## FeSi-type GeRu, +2.25% biaxial strain in the (111) plane
optB88-vdW results
remark: doubtful: the gap is so narrow that the bands may be crossed or inverted
calculated E_g (direct): 0.155 eV
experiment: unstrained GeRu (B20 cubic, P213): band gap 0.15 eV (ceramic, electrical resistivity)

## MgZnO2 (magnesium zinc oxide) (space group P-4m2), -2% biaxial strain in the (001) plane
vdW-DF-C09 results
calculated E_g (direct): 1.749 eV
experiment: MgZnO2 (alloy, P63mc): band gap 4.5 eV (film)

## S2Se4Zr3 (space group R3), +2% uniaxial strain along [0001], other dimensions held
HSE06+D3 results
calculated E_g (direct): 1.894 eV
total energy per atom referenced to zero strain: 0.470 meV per atom
stress along the uniaxial loading direction (positive for tension): 0.381 GPa

## 4H-SZn, +1% uniaxial strain along [11-20]
DFT-r2SCAN results
calculated E_g (direct): 2.702 eV
experiment: unstrained SZn (4H, P63mc): band gap 3.85 eV

## Cs2MgCl4 (cesium magnesium chloride) (space group I4/mmm)
DFT (LDA) results
calculated E_g (direct): 5.123 eV

## SrPdH2 (strontium palladium hydride) (space group R-3m), on the lattice of BaPdH2
M06-2X results
calculated E_g (direct): 3.725 eV

## InGa2AlSb4 (indium gallium aluminum antimonide) (space group Amm2)
DFT-HSE06 results
calculated E_g (direct): 0.716 eV

## CaNiF6 (space group R-3), +1.5% uniaxial strain along [1-100]
DFT-HSE06 results
calculated E_g (direct): 4.394 eV